First-principles data

crystal	symmetry	method	cell volume per atom [Å^3/atom]	experiment
CoSn$_2$ (cobalt distannide)	I4/mcm, #140	DFT (r2SCAN)	18	volume 18.42 Å³/atom (diffraction)
LiZr2PTe2	R-3m	DFT (r2SCAN)	23	-
MoO$_4$W	P2$_1$, #4	DFT (r2SCAN)	11	-
Al1 Cs1 H6 Li1 Rb1	F-43m	r2SCAN+rVV10	14	-
SnTe (tin telluride)	Pm-3m, #221	DFT (r2SCAN)	29	SnTe (Fm-3m): volume 31.11 Å³/atom (diffraction)
Br$_3$IrY$_3$	P2$_1$/m, #11	r2SCAN+rVV10	28	-
Be$_5$Ca	P6/mmm, #191	DFT (r2SCAN)	12	-
HIr$_2$	P-31m, #162	DFT (r2SCAN)	10	-
AuBr$_2$Cl	Pnnm, #58	r2SCAN+rVV10	30	-
NO$_3$PZr	C2/m, #12	r2SCAN+D4	11	-
GeScV	P4/nmm, #129	DFT (r2SCAN)	17	-
AgGaTeSe	Pna21	r2SCAN+rVV10	27	-